DFT results

formula	space group	case	method	remark	result	observed
NbSTe	#187	nitrogen at the sulfur position (N_S), 1 in 8	vdW-DF2	doubtful: it includes the strain energy of another functional's geometry	substitutional energy 1.52 eV	-
wurtzite Si0.5Ge0.5	-	(11-20)-oriented surface, 5.9 Å film, hydrogen-capped	rev-vdW-DF2	-	VBM depth below vacuum 5.26 eV	-
SnHfSiGeO8	#35	-	PBE	-	theoretical E_gap 1.85 eV	-
4H-Ge	#194	-	PBE	-	cell volume per atom 23.9 Å^3/atom	Ge (Fd-3m): volume 22.63 Å³/atom (diffraction)
Pd3Ni intermetallic	#15	-	PBEsol	-	closest atom–atom distance 2.619 angstrom	-
PtPdGeSi	P21/m	(010) surface, 7.2 Å film	PBEsol	-	average nearest-neighbor distance ⟨d_NN⟩ 2.407 angstrom; height difference between the highest and lowest nuclei in the film 5.682 angstrom; closest atom–atom distance 2.364 angstrom	-
Pb3SnO4	Pm	sheet, 2 layers	rev-vdW-DF2	doubtful	VBM depth below vacuum 5.13 eV	-
GaInS2Te	#44	(0 1 0)-oriented surface, 7.5 Å film	PBEsol	-	VBM depth below vacuum 5.17 eV	-